DFT results

With GW (G₀W₀@PBE), we obtain for CsPbI2Br [Pmmm] (optimization started from an orthorhombic Pmmm cell) a calculated bandgap energy of 3.1 eV.

With HSE06, we obtain for HfSnO4 [I4_1md] a calculated bandgap energy of 3.7 eV.

Calculations on In2CS [R3m] (-2% (0001) biaxial strain) with LDA yield a calculated bandgap energy of 0.0 eV.

With MS2, we obtain for Ru2PtAgAl [I4mm] (+4.5% uniaxial strain along [110]) a calculated bandgap energy of 0.0 eV.

Calculations on WMoSe3Te [P3m1] with HSE06@PBE yield a calculated bandgap energy of 1.1 eV.

Calculations on Au7Cu [C2/m] with PBE+D3 yield a calculated bandgap energy of 0.0 eV.

With GW (G₀W₀@PBE), we obtain for monoclinic sodium hydroxide a calculated bandgap energy of 5.9 eV.

With HSE06, we obtain for GeSSe [Cc] a calculated bandgap energy of 2.9 eV.

Calculations on Li2TaSbO6 [R3] (P = 9 GPa) with HSE06@PBE yield a calculated bandgap energy of 5.0 eV.

With rev-vdW-DF2, we obtain for HfWS4 [C2/m] (same cell size and shape as HfZrS4) a calculated bandgap energy of 0.0 eV.

With revPBE, we obtain for CaF2 [Fm-3m] (+2.25% shear strain between [001] and [110]) a calculated bandgap energy of 7.2 eV. Experiment gives unstrained CaF2 (Fm-3m) a band gap of 12.0 eV.

Calculations on HfZrTiN3 [P3m1] (-1.5% (0001) biaxial strain) with PBEsol yield a calculated bandgap energy of 0.0 eV.

Calculations on CdSnO2 [P-6m2] with r²SCAN+rVV10 yield a calculated bandgap energy of 0.0 eV.

With RPBE, we obtain for CoF3 [R-3c] a calculated bandgap energy of 0.0 eV.

Calculations on KLaNBr [R3m] (+1.6% biaxial strain in the (11-20) plane, other dimensions held) with HSE06 yield a calculated bandgap energy of 3.0 eV.

With PBE0@PBE, we obtain for Mg3PSb [P3m1] (P = 2 GPa) (remark: doubtful: the k-points may have missed a band edge, or a crossing of bands) a calculated bandgap energy of 1.9 eV.

With PBE, we obtain for Ga3AlSb3As [R3m] a calculated bandgap energy of 0.0 eV.

Calculations on β-beryllia with PBE+D3 yield a calculated bandgap energy of 7.1 eV. In the lab, BeO (P63mc) shows a band gap of 10.6 eV.

With B3LYP, we obtain for Sr2ZrGeO6 [Fm-3m] a calculated bandgap energy of 6.4 eV.

Calculations on ordered CdS0.5Se0.5 [P3m1] (+1.5% (11-20) biaxial strain) with GLLB-SC yield a calculated bandgap energy of 1.6 eV.

Calculations on a nanosheet of CdTeMoO6 with PBE0@PBE yield a calculated bandgap energy of 5.4 eV.

With HSE06@PBE, we obtain for SrSnO3 (strontium stannate) [Imma] a calculated bandgap energy of 3.0 eV. Measurements on SrSnO3 (perovskite, Pnma) find an optical gap of 4.06 eV.

Calculations on ZrCd [P4/nmm] (on the lattice of ZrAg) with PBEsol yield a calculated bandgap energy of 0.0 eV.

With LDA, we obtain for YSc2AlN4 [C2] (+1.5% (100) biaxial strain) a calculated bandgap energy of 0.2 eV.